First-principles data

- lithium orthovanadate (Li3VO4) (P2/c, No. 13), -2% strain applied along the [010] axis: PET-MAD-S 1.6+D3(BJ) (machine-learned potential) average volume per atom 8.1 A^3/atom [experimental value: unstrained Li3VO4 (Pmn21): volume 10.65 Å³/atom (diffraction)]
- molybdenum sesquisulfide (Mo2S3) (P2_1/m, No. 11), +0.75% (001) biaxial strain: PET-MAD-S 1.6 (machine-learned potential) average volume per atom 16.8 A^3/atom [experimental value: unstrained Mo2S3 (P21/m): volume 16.48 Å³/atom (diffraction)]
- CeMgP2Ru2 (P-3m1, No. 164): HSE06 hybrid DFT average volume per atom 15.9 A^3/atom
- Al3Te4 (C2/m, No. 12): PET-OMat-S (machine-learned potential) average volume per atom 27.2 A^3/atom
- GeLaMn2Si (I4mm, No. 107), +1.5% (001) biaxial strain: PET-OMat-S (machine-learned potential) average volume per atom 17.8 A^3/atom
- φ-AgIn2 (I4/mcm, No. 140), -1.5% strain applied along the [001] axis: HSE06 hybrid DFT average volume per atom 22.6 A^3/atom [experimental value: unstrained AgIn2 (I4/mcm): volume 22.17 Å³/atom (diffraction)]
- Y4CoRhPd (P2/m): GAM average volume per atom 23.3 A^3/atom
- AsB4NP2 (Pmm2, No. 25): r2SCAN+D3(BJ) average volume per atom 14.8 A^3/atom
- Ru2CoPt4Cu (P4/mmm): r2SCAN meta-GGA average volume per atom 14.1 A^3/atom
- IrLu2Ru (Fm-3m, No. 225): r2SCAN meta-GGA average volume per atom 18.3 A^3/atom
- CuO6Si2Zn (R3, No. 146): GGA-PBEsol average volume per atom 9.0 A^3/atom
- Fe7Ge (Fm-3m): r2SCAN meta-GGA average volume per atom 12.2 A^3/atom
- ScGa3Al3N7 (Cm): MACE-MPA-0 (machine-learned potential) average volume per atom 11.6 A^3/atom
- Ba3F2Si (Immm, No. 71): PET-MAD-S 1.6 (machine-learned potential) average volume per atom 28.4 A^3/atom
- CaPbSnSrTe4 (P2/m, No. 10): PET-MAD-S 1.6 (machine-learned potential) average volume per atom 34.5 A^3/atom
- As2GaIn (R-3m, No. 166), +0.75% (11-20) biaxial strain: r2SCAN meta-GGA average volume per atom 21.1 A^3/atom
- BiPTe3 (R3m, No. 160): r2SCAN+D3(BJ) average volume per atom 30.0 A^3/atom
- Ni3Au2CuSn2 (Pm), +2.4% uniaxial strain along [100]: r2SCAN meta-GGA average volume per atom 15.0 A^3/atom
- KAlSe2 (I-42d), at 2 GPa: GGA-PBEsol average volume per atom 26.0 A^3/atom
- CuNbO3 (P2_1/c, No. 14), +0.8% (100) biaxial strain: GGA-PBEsol average volume per atom 10.9 A^3/atom [experimental value: unstrained CuNbO3 (C2/m): volume 13.54 Å³/atom (diffraction)]
- AgAlTe2 (I-42d), -1.5% biaxial strain in the (100) plane: HSE06 hybrid DFT average volume per atom 30.4 A^3/atom [experimental value: unstrained AgAlTe2 (I-42d): volume 29.31 Å³/atom (diffraction)]
- Ba2YNbO6 (Fm-3m), +2.4% biaxial strain in the (001) plane: DFT-LDA average volume per atom 15.1 A^3/atom [experimental value: unstrained Ba2YNbO6 (Fm-3m): volume 14.99 Å³/atom (diffraction)]
- CaLa2MgO5 (Immm, No. 71): rSCAN average volume per atom 14.7 A^3/atom
- Nb2SSe (Cm, No. 8), +2% (001) biaxial strain: GGA-PBEsol average volume per atom 16.7 A^3/atom
- CdCrPt2 (P4/mmm, No. 123), +2.4% strain applied along the [110] axis: r2SCAN meta-GGA average volume per atom 15.8 A^3/atom
- Zr3Mo2C2N3 (R3m), at 5 GPa: HSE06 hybrid DFT average volume per atom 11.3 A^3/atom
- Ni2Pd4Cu3Sn3 (P3m1): SevenNet-l3i5 (machine-learned potential) average volume per atom 15.2 A^3/atom
- As2B5PSb2 (I-4m2, No. 119): rSCAN average volume per atom 14.9 A^3/atom
- wolframite-type zinc tungstate: CHGNet 0.3.0 (machine-learned potential) average volume per atom 11.6 A^3/atom [experimental value: volume 11.07 Å³/atom (293 K, diffraction)]
- C12H8AgN5O3 (C2), at 6 GPa: CHGNet 0.3.0+D3(BJ) (machine-learned potential) average volume per atom 8.4 A^3/atom [experimental value: C12H8AgN5O3 (C2) at ambient pressure: volume 11.46 Å³/atom (293 K, diffraction)]
- Ag2Pd5Te (I4mm, No. 107), +2.4% strain applied along the [001] axis: GGA-PBEsol average volume per atom 16.1 A^3/atom
- titanium disulfide (TiS2) (P6_3/mmc, No. 194): r2SCAN+D3(BJ) average volume per atom 19.2 A^3/atom [experimental value: TiS2 (C2/m): volume 39.12 Å³/atom (diffraction)]